rVV10 run on aluminum nitride (AlN) (space group F-43m) finished: volume = 10.8 Å³ per atom; vs measured: AlN (P63mc): volume 10.43 Å³/atom (diffraction)
B3LYP run on CaMgSi (space group Pnma) finished: volume = 23.2 Å³ per atom; vs measured: volume 22.93 Å³/atom (296 K, diffraction)
r²SCAN0 run on β-tungsten oxide (W10O29) finished: volume = 13.5 Å³ per atom; vs measured: volume 13.67 Å³/atom (diffraction)
hybrid DFT (HSE06) run on BaSi2O5 (space group Pnma) finished: volume = 15.3 Å³ per atom; vs measured: volume 15.05 Å³/atom (diffraction)
r²SCANh run on dysprosium nickel antimonide (DyNiSb) (space group F-43m) finished: volume = 20.8 Å³ per atom; vs measured: volume 20.92 Å³/atom (diffraction)
DFT (r2SCAN) run on Cs2Ag2TiS4 (space group P42/mcm) finished: volume = 28.1 Å³ per atom; vs measured: volume 27.35 Å³/atom (153 K, diffraction)
r²SCAN+D4 run on Pb5S2I6 (space group C2/m) finished: volume = 36.6 Å³ per atom; vs measured: volume 35.26 Å³/atom (diffraction)
DFT (PBE) run on PbFe12O19 (space group P63/mmc) finished: volume = 10.8 Å³ per atom; vs measured: volume 10.44 Å³/atom (diffraction)
vdW-DF2 run on B2 RuGa (space group Pm-3m) finished: volume = 15.1 Å³ per atom; vs measured: volume 13.64 Å³/atom (diffraction)
PBE+U run on layered LiCoO2 (space group R-3m) finished: volume = 8.2 Å³ per atom; vs measured: volume 8.06 Å³/atom (diffraction)
vdW-DF2 run on MnSiO3 clinopyroxene finished: volume = 12.5 Å³ per atom; vs measured: volume 11.39 Å³/atom (diffraction)
MS2 run on beta-BeI2 finished: volume = 36.2 Å³ per atom; vs measured: volume 33.01 Å³/atom (diffraction)
BLYP run on hemimorphite (Zn4Si2O7(OH)2·H2O) finished: volume = 12.3 Å³ per atom; vs measured: volume 11.46 Å³/atom (70 K, diffraction)
r²SCAN+D3 run on MgAgAs-type ErPdSb finished: volume = 22.7 Å³ per atom
r²SCAN+D3 run on rhenium oxide (Re2O7) (space group P2_12_12_1) (remark: D3 may have made this false) finished: volume = 14.1 Å³ per atom; vs measured: volume 14.38 Å³/atom (diffraction)
BEEF-vdW run on 1T-CrTe2 (space group P-3m1) finished: volume = 27.3 Å³ per atom
vdW-DF2 run on intermetallic TmPt2 (space group Fd-3m) finished: volume = 20.3 Å³ per atom; vs measured: volume 17.97 Å³/atom (diffraction)
optB88-vdW run on La3Se4 (space group I-43d) finished: volume = 26.9 Å³ per atom; vs measured: volume 26.45 Å³/atom (diffraction)
optB86b-vdW run on Ca2Ge (space group Pnma) finished: volume = 27.1 Å³ per atom; vs measured: Ca2Ge (P63mc): volume 31.39 Å³/atom (diffraction)
r²SCAN+D3 run on hexagonal TbInO3 (space group P6_3cm) finished: volume = 14.0 Å³ per atom; vs measured: volume 14.14 Å³/atom (273 K, diffraction)
RPBE run on TiCl4 (space group P21/c) (remark: it relaxed far from the starting structure) finished: volume = 50.3 Å³ per atom; vs measured: volume 29.62 Å³/atom (150 K, diffraction)
HSE06+D3 run on Li3NiCoMnO6 (space group C2) finished: volume = 8.0 Å³ per atom
DFT (PBEsol) run on OsO2 (space group P42/mnm) finished: volume = 10.5 Å³ per atom; vs measured: volume 10.75 Å³/atom (diffraction)
PET-OMATPES (a learned potential that was trained on r²SCAN), at its own relaxed structure and not DFT's run on Ru3Sn7 (space group Im-3m) finished: volume = 20.8 Å³ per atom; vs measured: volume 20.46 Å³/atom (293 K, diffraction)